Simulation summary

formula, symmetry, case, functional, remark, result, measured
cubic LaAlO3, Pm-3m, at 3 GPa, HSE06, -, calculated band gap 4.98 eV, "LaAlO3 (perovskite, R-3c) at ambient pressure: band gap = 5.6 eV"
Nb₂TiPdSi₄, "Pm, No. 6", -, PBEsol, -, unit-cell edge length a 5.165 Å; unit cell dimension b 3.606 Å; c-axis length 6.452 Å; theoretical density 6.329 g/cm^3; mean distance to the closest neighbouring atom 2.525 Å; conventional unit cell angle β 98.93 degrees, -
Pb₂TiSnO₆, "I4/m, No. 87", -, PBEsol, without LO-TO splitting, highest optical phonon frequency at Γ 763 cm-1, -
ordered Hf₀.₇₅Zr₀.₂₅O₂, "P-42m, No. 111", -, PBEsol, -, unit-cell edge length a 5.036 Å; c-axis length 5.142 Å; theoretical density 9.610 g/cm^3; mean distance to the closest neighbouring atom 2.057 Å, -
Ga₂S₂Te, "I4/mmm, No. 139", -, PET-OMat-S (machine-learned potential), -, softest optical mode frequency at q = 0 (negative if unstable) 26.08 cm-1, -
Cs2SnI6, Fm-3m, -0.75% uniaxial strain along [111], TPSS, -, CBM effective mass 0.27 m0, -
Sr₄ScNbSe₈, "C2/m, No. 12", -, HSE06, -, calculated min. direct gap 0.460 eV, -
NiCuIn, "P6₃/mmc, No. 194", -, PBEsol, -, average DOS within approximately ±0.2 eV of the Fermi level 0.486 states/eV per atom, -
Na2S, P63/mmc, -, LDA, -, calculated min. direct gap 1.427 eV, -
Fe4CoNi3, P4mm, -1.2% biaxial strain in the (100) plane, PBEsol, -, volume 10.6 Å³/atom, -
Ga₂Ge₂Te₅, "P-3m1, No. 164", -, rev-vdW-DF2, -, theoretical density 6.269 g/cm^3; mean distance to the closest neighbouring atom 2.841 Å; unit-cell edge length a 4.122 Å; c-axis length 16.61 Å; mean bond length between the Ga site and its 6 nearest neighbours 2.919 Å, -
Ta₃SnS₆, "P6₃/mcm, No. 193", -2% (11-20) biaxial strain, PBEsol, -, unit-cell edge length a 5.655 Å; c-axis length 14.20 Å; theoretical density 7.109 g/cm^3; mean distance to the closest neighbouring atom 2.477 Å; minimum first-shell distance around S 2.441 Å; maximum distance from S to its first-shell neighbors 2.484 Å, -
Si, Ia-3, at 3 GPa, PET-MAD-S 1.6 (machine-learned potential), without LO-TO splitting, highest optical phonon frequency at Γ 478 cm-1, Si (Fd-3m) at ambient pressure: highest zone-centre phonon = 520 cm⁻¹ (Raman scattering)
Sr₂MnFeO₆, "P4/mmm, No. 123", [110]–[001] shear strain: +2.25%, PBEsol, -, mean distance to the closest neighbouring atom 2.048 Å; minimum first-shell distance around Mn 1.897 Å; maximum distance from Mn to its first-shell neighbors 1.906 Å, -
ordered Al₀.₇₅Ga₀.₂₅Bi, "P-43m, No. 215", +0.5% (001) biaxial strain, PBE, -, volume 34.0 Å³/atom, -
BiSbTe₃, "C2/m, No. 12", "C2/m-ordered, unlike-pair fraction 67%", PBE+D3(BJ), -, formation energy -0.17 eV/atom, -
α-titanium, "P6₃/mmc, No. 194", -, revPBE, -, volume 17.8 Å³/atom, volume = 17.66 Å³/atom (diffraction)
ZrGe₂O₆, "C222, No. 21", -, PBE, doubtful, harmonic average of the effective mass of holes over crystal directions 2.926 m0, -
KLi4NbO5, P-1, +1.5% biaxial strain in the (001) plane, PBEsol, -, strain-induced change in total energy 2.470 meV atom⁻¹; ⟨σ∥⟩ (tension positive) 2.794 GPa, -
WPF, "P-6m2, No. 187", at a pressure of 2 GPa, LDA, -, average DOS within approximately ±0.2 eV of the Fermi level 0.866 states/eV per atom, -
Rb₃Fe₂ZnF₉, "P6₃/mmc, No. 194", -, PBE+U, -, volume 15.7 Å³/atom, -
PbHfO₂F₂, "R3m, No. 160", -, SevenNet-l3i5 (machine-learned potential), -, softest optical mode frequency at q = 0 (negative if unstable) 66.97 cm-1, -
CuGaSeTe, "I2₁2₁2₁, No. 24", -, LDA, -, formation energy -0.32 eV/atom, -
KCoO2, Cmme, "+3% biaxial strain in the (001) plane, other dimensions held", LDA, -, CBM effective mass 3.04 m0, -